Simulation summary

| Formula | Space group | System | Functional | V/N [A^3/atom] | experiment |
|---|---|---|---|---|---|
| tetragonal Mn$_3$GeN$_4$ | I-42m | - | r2SCAN | 11.4 | - |
| tetragonal WTi$_5$Si$_4$ | P4/m | - | r2SCAN | 14.8 | - |
| cubic HgLu$_2$Se$_4$ | Fd-3m | - | r²SCAN+rVV10 | 27.3 | - |
| cubic PtSiSb | P2$_1$3 | - | PBE | 20.0 | PtSiSb (Pbca): volume = 18.99 Å³/atom (diffraction) |
| monoclinic WBeCl$_5$ | C2/m | - | r²SCAN+U+rVV10 | 26.0 | - |
| orthorhombic PbO$_2$H$_2$ | Pna2$_1$ | - | r²SCAN+rVV10 | 12.2 | - |
| orthorhombic RuCa$_2$O$_3$Br | Cmcm | - | r²SCAN+rVV10 | 15.2 | - |
| triclinic WTi$_7$ | P-1 | - | r2SCAN | 17.2 | - |
| HfSi3C4 | P3m1 | - | PBE | 11.3 | - |
| tetragonal Bi$_2$YBa$_3$ | P4/mmm | without spin polarization | r2SCAN | 41.3 | - |
| orthorhombic Ga$_2$ZnCu$_2$S$_5$ | C222$_1$ | - | r2SCAN | 18.8 | - |
| rhombohedral Ag$_3$BO$_3$ | R32 | - | r²SCAN+rVV10 | 13.0 | volume = 13.59 Å³/atom (diffraction) |
| VI2 | Pnma | - | r²SCAN+rVV10 | 31.5 | - |
| orthorhombic UPS | Pmma | - | r2SCAN | 20.3 | UPS (P4/nmm): volume = 19.34 Å³/atom (diffraction) |
| Au4In3Pb3 | P3m1 | - | r2SCAN | 25.2 | - |
| orthorhombic Au$_2$Rb$_3$Br | Cmmm | - | r2SCAN | 39.1 | - |
| trigonal Zr$_3$Lu$_3$B$_2$S$_4$ | P-3m1 | without spin polarization | PBE | 17.8 | - |
| monoclinic CrScF$_5$ | C2/c | - | r²SCAN+U+rVV10 | 14.1 | - |
| monoclinic AgS | C2/m | - | r²SCAN+D4 | 20.9 | - |
| Ho(OH)3 | Imm2 | - | r²SCAN+rVV10 | 9.1 | Ho(OH)3 (P63/m): volume = 8.63 Å³/atom (diffraction) |
| monoclinic LiBeBH$_6$ | Cc | - | PBE | 9.4 | - |
| triclinic NiF$_3$ | P-1 | - | r²SCAN+U | 10.7 | - |
| Ac2Ti2As2O3 | I4/mmm | - | r2SCAN | 18.8 | - |
| orthorhombic FeCsO$_2$ | Ima2 | - | r2SCAN | 18.4 | - |